{"compound": "AgCuF6", "space_group": "R-3", "method": "r2SCAN", "second-order elastic constant C11 [GPa]": 61.0, "second-order elastic constant C12 [GPa]": -5.7, "second-order elastic constant C13 [GPa]": 31.7, "second-order elastic constant C33 [GPa]": 92.3, "second-order elastic constant C44 [GPa]": 51.3, "second-order elastic constant C14 [GPa]": -24.2}
{"compound": "BaPd6Ga12", "space_group": "R-3m", "method": "r2SCAN", "Ba 5d contribution to N(EF) in states per eV per Ba atom": 0.23, "Pd 4d contribution to N(EF) in states per eV per Pd atom": 0.14, "Ga 4s contribution to N(EF) in states per eV per Ga atom": 0.075, "Ga 4p contribution to N(EF) in states per eV per Ga atom": 0.23}
{"compound": "triclinic Pb2Cu7(AsO4)6", "space_group": "P-1", "method": "HSE06", "calculated minimum direct band gap [eV]": 3.44, "calculated E_gap with SO coupling [eV]": 3.34}
{"compound": "monoclinic Gd2Re3B6", "space_group": "C2/c", "method": "r2SCAN", "second-order elastic constant C46 [GPa]": -7.9}
{"compound": "monoclinic C4H8Cl2CoO2", "space_group": "C2/c", "method": "r2SCAN+rVV10", "valence band effective density of states Nv at 300 K [cm^-3]": 1.8e+21, "spacing between the uppermost valence band and the next one of like spin [eV]": 0.00, "energy offset to the valence-band maximum of the other spin channel [eV]": 0.52}
{"compound": "Mg2PdAg", "space_group": "Fm-3m", "method": "r2SCAN", "second-order elastic constant C11 [GPa]": 107, "second-order elastic constant C12 [GPa]": 76.4, "second-order elastic constant C44 [GPa]": 55.2}
{"compound": "rhombohedral Sr4P2IBr", "space_group": "R-3m", "method": "r2SCAN+rVV10", "second-order elastic constant C11 [GPa]": 69.4, "second-order elastic constant C12 [GPa]": 19.1, "second-order elastic constant C13 [GPa]": 20.4, "second-order elastic constant C33 [GPa]": 50.0, "second-order elastic constant C44 [GPa]": 21.6, "second-order elastic constant C14 [GPa]": -4.9}
{"compound": "orthorhombic Sc2NiPt3", "space_group": "Cmmm", "method": "r2SCAN", "volume-normalised absorption cross-section of a small spherical particle in water over 400–700 nm [μm²/μm³]": 12, "volume-normalised absorption cross-section of a small spherical particle in water over 700–1350 nm [μm²/μm³]": 4.0}
{"compound": "Hf6SiBi2", "space_group": "P-62m", "method": "r2SCAN", "volume-normalised absorption cross-section of a small spherical particle in water over 400–700 nm [μm²/μm³]": 16, "volume-normalised absorption cross-section of a small spherical particle in water over 700–1350 nm [μm²/μm³]": 3.7}
{"compound": "Ti4Co8Ga3Ge", "space_group": "R-3m", "method": "r2SCAN", "E_f [eV/atom]": -0.5}
{"compound": "Ra2PuO2(PO4)2", "space_group": "C2/m", "method": "r2SCAN+U", "magnetic moment at the Pu site [Bohr magnetons]": 1.65}
{"compound": "monoclinic Fe2TiO5", "space_group": "C2/c", "method": "HSE06", "calculated minimum direct band gap [eV]": 3.44, "measured": "Fe2TiO5 (alloy, Cmcm): smallest direct gap 2.16 eV (diffuse reflectance)"}
{"compound": "Rh2CuBi", "space_group": "Fm-3m", "method": "r2SCAN", "volume-normalised absorption cross-section of a small spherical particle in water over 400–700 nm [μm²/μm³]": 16, "volume-normalised absorption cross-section of a small spherical particle in water over 700–1350 nm [μm²/μm³]": 5.5}
{"compound": "trigonal Cu7Si2", "space_group": "P-3m1", "method": "r2SCAN", "minimum copper–silicon bond distance d_min [Å]": 2.40, "dNN(Cu–Cu) [Å]": 2.42}
{"compound": "monoclinic V7Te12", "space_group": "C2/m", "method": "r2SCAN+rVV10", "volume [Å³/atom]": 25}
{"compound": "rhombohedral BaPd6In12", "space_group": "R-3m", "method": "r2SCAN", "unscreened plasma energy of the conduction electrons [eV]": 3.58, "minimum unscreened ħω_p over polarizations [eV]": 3.37, "first (lowest) plasmon energy [eV]": 10.91, "LSPR quality factor −ε′/ε″ (λ = 633 nm)": 0.62, "opaque-surface solar absorptance α_sol [%]": 29, "daylight transmission at 10 nm thickness [%]": 22}
{"compound": "tetragonal Mn5P4", "space_group": "I4/m", "method": "r2SCAN", "plasma energy [eV]": 2.19, "root-mean-square Fermi velocity [×10⁵ m/s]": 2.23, "product of electrical resistivity ρ and carrier mean free path λ [×10⁻¹⁶ Ω m²]": 26.3, "ωp,min [eV]": 1.41, "Drude plasma energy (maximum over directions) [eV]": 3.23, "ρ × λ (best axis) [×10⁻¹⁶ Ω m²]": 13.4}
{"compound": "SrPd3", "space_group": "R-3m", "method": "r2SCAN", "volume [Å³/atom]": 19}
{"compound": "triclinic CsNaFe9(PO4)6F2", "space_group": "P-1", "method": "r2SCAN+U", "average atomic basin volume of cesium from Bader analysis [Å³]": 30.8, "average atomic basin volume of sodium from Bader analysis [Å³]": 9.2, "average atomic basin volume of iron from Bader analysis [Å³]": 10.4, "average atomic basin volume of phosphorus from Bader analysis [Å³]": 2.8, "average atomic basin volume of oxygen from Bader analysis [Å³]": 14.5, "average atomic basin volume of fluorine from Bader analysis [Å³]": 13.2}
{"compound": "tetragonal Sr2Cu4Ge3Si", "space_group": "P-4m2", "method": "r2SCAN", "ρλ along the worst axis [×10⁻¹⁶ Ω m²]": 20.2}
{"compound": "PtBi3", "space_group": "Im-3", "method": "r2SCAN+rVV10", "L*": 82, "a* value": 2, "CIELAB b*": 2, "chroma C*": 3}
{"compound": "La2Au3Sb", "space_group": "Pmm2", "method": "r2SCAN", "average interband contribution to Im(ε) in the 800–2500 nm range": 24}
{"compound": "trigonal Bi2Sn2Se5", "space_group": "P-3m1", "method": "r2SCAN+rVV10", "electron mass m* in the basal (ab) plane [m_0]": 0.15, "effective electron mass in the c direction [m_0]": 1.0}
{"compound": "monoclinic C2H6KNO4S2", "space_group": "P2_1/c", "method": "r2SCAN+rVV10 shifted to the HSE06 gap", "RI at 589 nm (vibration direction 20° from a)": 1.61, "b-axis refractive index at 589 nm": 1.61, "refractive index n for 589 nm light polarised at 38° to the c axis": 1.62}